Computed values

Within r2SCAN+rVV10, orthorhombic Lu2Te3 (Fddd) is found to have a total magnetic moment per atom of 0.00 μB per atom.
Within vdW-DF3-opt2, trigonal Cs3AuSn2O3 (P-3m1) is found to have a volume per atom of 28.8 Å³/atom.
Within r2SCAN+rVV10, BaS·8H2O (Amm2) is found to have a theoretical density of 2.49 g/cm³, an energy above the lowest-energy combination of other phases of 31 meV atom⁻¹ and an E_coh of 3.67 eV/atom.
Within r2SCAN meta-GGA, NaMn2SbPo (I41md) is found to have a volume per atom of 28.6 Å³/atom.
FeTiSbO6 (R3) was studied in r2SCAN+U, where its theoretical density equals 5.14 g/cm³ and its energy above the lowest-energy combination of other phases equals 119 meV atom⁻¹.
Within r2SCAN meta-GGA, orthorhombic Cu2OCl2 (Fddd) is found to have a maximum local moment m_max of 0.57 μB, a saturation magnetization of 0.00 T and an energy gain of the FM state over the most stable alternative spin configuration of -20 meV per magnetic atom. As measured, it has an ordered moment of 0.66 μB (single crystal, for Cu, single-crystal neutron diffraction).
Within HSE06 hybrid DFT, marcasite-type MnSb2 is found to have a calculated bandgap energy of 0.00 eV.
monoclinic Ni3Te2 (P21/m) was studied in DFT (PBE), where its volume per atom equals 17.7 Å³/atom. Experimentally, it has a volume of 17.41 Å³/atom (diffraction).
Within G0W0 with the Bethe-Salpeter equation (from r2SCAN), monoclinic Cs2NaTaTe4 (C2) (remark: estimated for the indirect exciton, with the direct one at 2.07 eV) is found to have a calculated optical band gap (G0W0-BSE) of 2.01 eV.
tetragonal MgTi2Co4Be (P4/mmm) was studied in DFT (PBE), where its theoretical density equals 6.33 g/cm³, its energy above the lowest-energy combination of other phases equals 46 meV atom⁻¹, its E_coh equals 4.77 eV/atom and its DOS at the Fermi level equals 0.18 per eV per atom.
Within r2SCAN meta-GGA, rhombohedral EuTh2As2 (R-3m) (remark: the magnetic order is undecided) is found to have a total magnetic moment per atom of 0.00 μB per atom.
Within r2SCAN meta-GGA, cubic ordered Zr0.5Ti0.5Re (Fm-3m) is found to have a theoretical density of 12.99 g/cm³, an E_coh of 6.65 eV/atom and a DOS at the Fermi level of 0.62 per eV per atom.
Within r2SCAN meta-GGA, CsRbK4O3 (I4mm) is found to have a volume per atom of 22.6 Å³/atom.
Within r2SCAN meta-GGA, rhombohedral EuCN2 (R-3m) is found to have a theoretical density of 4.82 g/cm³, an E_coh of 5.78 eV/atom and a DOS at the Fermi level of 0.03 per eV per atom.
rhombohedral Bi2Se3 (R-3m) was studied in HSE06+D3, where its formation energy per atom equals -0.38 eV/atom. In the lab, it shows a formation enthalpy of -33.45 kcal/mol, or -0.2901 eV/atom (298 K, thermochemical measurement).
cubic Cr4GeS8 (F-43m) was studied in DFT (PBE), where its theoretical density equals 3.75 g/cm³, its energy above the lowest-energy combination of other phases equals 12 meV atom⁻¹, its E_coh equals 4.07 eV/atom and its DOS at the Fermi level equals 0.11 per eV per atom.
double perovskite Sr2MgReO6 was studied in r2SCAN meta-GGA, where its maximum local moment m_max equals 0.46 μB, its saturation magnetization equals 0.10 T, its magnitude of the spin polarization at the Fermi level equals 100 % and its energy gain of the FM state over the most stable alternative spin configuration equals 14 meV per magnetic atom.
Within r2SCAN meta-GGA, triclinic NaCuFe2Se3S (P1) is found to have a current spin polarization along the optimal direction of 0.0 %, a maximal altermagnetic spin-splitting energy of 0.00 eV and an average altermagnetic spin splitting of 0.000 eV.
tetragonal ordered Sn0.125Si0.875 (I-42m) was studied in DFT (PBE), where its total magnetic moment per atom equals 0.00 μB per atom.
hexagonal HfReC2 (P63/mmc) was studied in DFT (PBE), where its calculated bandgap energy equals 0.00 eV.
Within DFT (PBE), tetragonal LaBi2O4Cl (P4/mmm) is found to have a formation energy per atom of -1.99 eV/atom.
cubic CaIr (Pm-3m) was studied in DFT (PBE), where its volume per atom equals 19.8 Å³/atom.
cubic Ca3GdSb3 (P213) was studied in r2SCAN meta-GGA, where its calculated bandgap energy equals 0.85 eV.
Within r2SCAN meta-GGA, rhombohedral Ba3Fe7O12(BO3) (R3) is found to have a calculated bandgap energy of 1.29 eV.